tetragonal Al2CuAsS2 (I-4m2) | HSE06 | theoretical bandgap energy 2.02 eV
monoclinic PtPdCa2H8 (C2/m) | AM05 | theoretical bandgap energy 0.77 eV
hexagonal NaBrF2 (P6_3/mmc), pressurized to 12 GPa | DD-RSH-CAM | theoretical bandgap energy 4.77 eV
tetragonal ZnCu2I4 (P-42m) | DD-r²SCANH+SOC | theoretical bandgap energy 3.08 eV [lab value: ZnCu2I4 (I-42m): band gap 3.1 eV (film, optical absorption)]
cubic CuRuP (F-43m), keeping the RuPdP lattice | SCAN | theoretical bandgap energy 0.00 eV
monoclinic In2TlCsCl4 (P2/m) | HSE06 | theoretical bandgap energy 3.07 eV
monoclinic ZrAg2KCsS4 (P2), ε_biax = +2.4% in the (010) plane | HSE06 | theoretical bandgap energy 2.82 eV
monoclinic Sn3Se2Te (C2/c), keeping the Pb3Se2Te lattice | HSE06 | theoretical bandgap energy 0.23 eV
zincblende ZnTe, +0.5% axial strain in the [111] direction | HSE06 | theoretical bandgap energy 2.22 eV [lab value: unstrained ZnTe (F-43m): band gap 2.26 eV]
orthorhombic In2CoY (Cmcm) | HISS | theoretical bandgap energy 0.00 eV
TlBiTe2 (R3m) | r²SCAN | theoretical bandgap energy 0.82 eV
monoclinic AlInSe3 (C2/m), pressurized to 3 GPa | r²SCAN0 | theoretical bandgap energy 2.20 eV
orthorhombic SnS2 (Pbca), keeping the ZrS2 lattice | PBEsol | theoretical bandgap energy 0.20 eV [lab value: unstrained SnS2 (CdI2 type, berndtite, P-3m1): band gap 2.2 eV]
rhombohedral Zr3N4 (R-3m), ε_biax = -1.6% in the (0001) plane | GW (G0W0 from HSE06) | theoretical bandgap energy 1.56 eV [lab value: unstrained Zr3N4 (phase not stated): band gap 2.2 eV (approximate value)]
tetragonal Pb2Mg4BaSi (P4/mmm) | r²SCAN+SOC | theoretical bandgap energy 0.00 eV
rocksalt GaTe (Fm-3m), uniaxial strain ∥ [111]: -3%, transverse dimensions constant | HSE06 | theoretical bandgap energy 0.00 eV [lab value: unstrained GaTe (C2/m): band gap 1.69 eV (298 K)]
monoclinic Sn4S3O3 (Cm) | GW (G0W0 from HSE06) | theoretical bandgap energy 1.87 eV
orthorhombic VNbO5 (Pmn2_1), ε_biax = +0.8% in the (001) plane | HSE06 | theoretical bandgap energy 3.29 eV
tetragonal Zn2AuMgSe4 (I-42m) | HISS | theoretical bandgap energy 0.00 eV
CdRhPdZn (F-43m), on the lattice of MgRhPdZn | HSE06 | theoretical bandgap energy 0.00 eV
monoclinic ordered Sr0.5Ca0.5GeSe2 (P2/m), ε_biax = +1.2% in the (001) plane | HSE06 | theoretical bandgap energy 1.93 eV
cubic Cs3TeO4F (P-43m) | HSE06 | theoretical bandgap energy 5.06 eV
α-SnS, ε_biax = +1% in the (100) plane | evGW0@r²SCAN (remark: doubtful: the result may owe much to the strain of another method's geometry) | theoretical bandgap energy 1.51 eV [lab value: unstrained SnS (Pnma): band gap 1.08 eV (300 K, optical absorption)]
MgHg2Zn2Te5 (Imm2) | PBEsol+D3(BJ)+U | theoretical bandgap energy 0.51 eV